Simulation summary

## Ir3Ru (#65)
GGA-PBEsol results
phonon-limited resistivity at 300 K: 5.4 μΩ cm

## HfMoSn2S8 (C2/m), +0.75% biaxial strain in the (010) plane
PET-OMat-S (machine-learned potential) results
energy relative to the unstrained cell: 0.720 meV/atom
mean in-plane stress, positive in tension: 0.611 GPa

## Al2CaSe4 (#82)
GW (G0W0@r²SCAN) results
calculated band gap: 4.67 eV

## 3R-GaCuO2, biaxial ε∥ = +1%, (10-10) plane
r²SCAN results
calculated smallest direct gap: 2.072 eV
experimental value: unstrained GaCuO2 (Pna21): band gap 1.47 eV (powder, diffuse reflectance absorption edge)

## Cr3Ge (Pm-3n)
r²SCAN results
density of states within about 0.2 eV of the Fermi level: 0.715 states/eV per atom

## GaRu2W (#123)
GGA-PBEsol results
bulk modulus: 278 GPa

## SiBr3 (R-3), at 4 GPa
PBEsol+D3 results
remark: without LO-TO splitting
highest zone-center phonon frequency: 586 cm-1

## beta-V2O5 (#11), biaxial ε∥ = -1.2%, (001) plane
rVV10 results
lowest optical phonon at the zone centre (negative if imaginary): 90.00 cm⁻¹

## ordered InP0.75Sb0.25 (#160)
GGA-PBEsol results
remark: without LO-TO splitting
highest zone-center phonon frequency: 315 cm-1

## ordered IrCo2Al0.5Ga2.5 (#139)
HSE06 results
remark: doubtful
formation energy: -0.39 eV/atom

## ordered Zn2SbI0.5Br0.5 (#82), fixed Zn4As2IBr cell
r²SCAN results
static dielectric constant: 11.0

## AlB2-type ZrB2, +1.5% [0001]/[1-100] shear strain
SCAN results
density of states within about 0.2 eV of the Fermi level: 0.105 states/eV per atom
energy relative to the unstrained cell: 1.856 meV/atom
shear stress: 3.891 GPa